When CuAsSe2 (Pna2_1) is calculated with r2SCAN+D3(BJ), the effective mass of electrons is 0.66 m0.
When the point defect Bi_i^0 in CaSn2Bi2 (Cmcm) (30 atoms/cell) is calculated with r²SCAN, the DOS within ~0.4 eV of EF is 0.462 states/eV per atom.
We ran HSEsol on the W2MoCrN4 (11-20) surface (P-6m2) (7.0 Å thick film) (remark: doubtful: it includes the strain energy of another functional's geometry) and found that its surface formation energy is 2.63 J m⁻².
We ran r²SCAN on the (10-10) surface of Ta2Co3Sn (P63/mmc) (4.3 Å film) and found that its surface formation energy is 2.94 J m⁻².
When the point defect Ag_Mg (site 1 of 3) in Mg3Zr2Ga3 (Pmmm) (site fraction 1/12) is calculated with r²SCAN, the DOS within ~0.4 eV of EF is 0.326 states/eV per atom.
We ran HSE12s on the Sc2ZnN (110) surface (Cmcm) (9.3 Å thick film) and found that its DOS within ~0.2 eV of EF is 0.569 states/eV per atom.
When the SrAg5In (100) surface (I-4m2) (10.8 Å thick film) is calculated with r²SCAN, the mean nearest-neighbor separation is 2.834 Å, the film thickness t from the outermost nuclear positions is 9.858 Å and the smallest interatomic separation is 2.743 Å.
We ran r2SCAN+rVV10 on Sn4PtS8Se2 (P3m1) (remark: doubtful: it includes the strain energy of another functional's geometry) and found that its formation enthalpy is -0.55 eV per atom.
We ran r2SCAN0 on ZrTiO4 (P2/c) and found that its computed electronic band gap is 5.82 eV. Experimentally, ZrTiO4 (alloy, Pbcn) has a band gap of 3.65 eV (diffuse reflectance at room temperature).
We ran PBEsol on a neutral Cl vacancy (site 2 of 2) in KNaSn2Cl6 (R3) (40-atom cell) and found that its mean radial displacement of the defect's first coordination shell (positive outward) is 0.000 Å and its maximum host-atom displacement is 0.578 Å.
We ran SevenNet-l3i5 (machine-learned potential) on the point defect V_Be^0 in BeGaAlSe4 (I-4) (56-atom supercell, referenced to the pure elements) and found that its defect formation energy is 2.49 eV.
We ran LDA on the point defect Pb_Mg in SrMg2Rh2 (I4/mmm) (site fraction 1/10) and found that its DOS within ~0.4 eV of EF is 0.450 states/eV per atom.
We ran PBEsol on the point defect Fe_Al in chalcopyrite AgAlS2 (x_Fe = 10%) and found that its total spin moment per cell is 5 Bohr magnetons and its highest spin magnetic moment among all atomic sites is 3.394 Bohr magnetons.
When the Ni5Ga2Sb (100) surface (I4/mmm) (9.3 Å thick film) is calculated with r²SCAN, the mean nearest-neighbor separation is 2.433 Å, the film thickness t from the outermost nuclear positions is 7.956 Å and the smallest interatomic separation is 2.333 Å.
When V2Se3 (Cm) is calculated with MACE-MPA-0 (machine-learned potential), the lowest Γ-point phonon frequency excluding acoustic modes (imaginary reported as negative) is 57.54 cm^-1.
We ran HSE06 on a (10-11) slab of Na2Li2PbSb2 (thickness t ≈ 8 Å (ordered-cell indices), In substitution at the outermost Li sites) and found that its ionization energy is 4.40 eV.
We ran r2SCAN+SOC on the (11-20) surface of Ga4AlN2P3 (R3m) (3.6 Å film) and found that its conduction band minimum below the vacuum level is 3.30 eV.
We ran HSE06 on a neutral S vacancy (site 3 of 3) in Pb5S3SeTe (Imm2) (30-atom cell, from the pure elements) (remark: doubtful: it includes the strain energy of another functional's geometry) and found that its defect formation energy is 2.35 eV.
When the WPd4 (10-11) surface (R-3m) (7.1 Å thick film) is calculated with HSE12s, the WF is 4.83 eV.
When the Cu2HgGeSe2Te2 (110) surface (Fmm2) (11.9 Å thick film) is calculated with HSE12, the conduction band minimum below the vacuum level is 4.58 eV.
When the point defect I_Se in MgCu2SnSe4 (P-42m) (site fraction 1/16) is calculated with LDA (remark: doubtful: it includes the strain energy of another functional's geometry), the substitution energy is 0.23 eV.
When V3Se4 (C2/m) is calculated with PET-OMat-S (machine-learned potential) (remark: not the ground state), the volume is 18.0 Å^3/atom. In experiments on it, the volume is 18.24 Å³/atom (diffraction).
We ran HISS on the LaPtGe2 (001) surface (Cmcm) (4.4 Å thick film) and found that its computed electronic band gap is 0.00 eV.
When La9In3N2 (P-3m1) is calculated with HISS, the DOS within ~0.4 eV of EF is 0.541 states/eV per atom.
When the MgAg2SiSSe3 (010) surface (Cm) (16.2 Å thick film) is calculated with N12-SX, the conduction band minimum below the vacuum level is 3.80 eV.
When CaAu5Ge2 (Immm) is calculated with r2SCAN+SOC, the DOS within ~0.4 eV of EF is 0.316 states/eV per atom.
When the Sc2CrH6 (111) surface (Fm-3m) (11.2 Å thick film) is calculated with r²SCAN, the surface formation energy is 1.06 J m⁻².
When the point defect Ag_Zr in ZrS3 (P2_1/m) (site fraction 1/8) is calculated with LDA (remark: doubtful: it includes the strain energy of another functional's geometry), the substitution energy is 7.01 eV.
When Y2PdAuAl4 (Amm2) is calculated with PBEsol, the DOS within ~0.2 eV of EF is 0.259 states/eV per atom, the arithmetic mean of the Voigt and Reuss shear moduli is 63.40 GPa, the VRH Young's modulus is 158.1 GPa, the Poisson's ratio νH in the Hill approximation is 0.247, the longitudinal sound velocity vl (polycrystalline) is 5.375 km/s and the polycrystalline transverse sound velocity is 3.117 km/s.
We ran PBEsol on the GdTe2 (100) surface (P4/nmm) (11.0 Å thick film) and found that its net magnetic moment μ is 2.30 μB/atom.
When Ni substituting for Al (site 2 of 7) in Hf5Al11 (P4mm) (1 in 22) is calculated with HSE06, the DOS within ~0.4 eV of EF is 0.299 states/eV per atom.
When the point defect V_Pt^0 in PtIn5 (I4/mcm) (24 atoms/cell) is calculated with HSE06, the DOS within ~0.4 eV of EF is 0.293 states/eV per atom.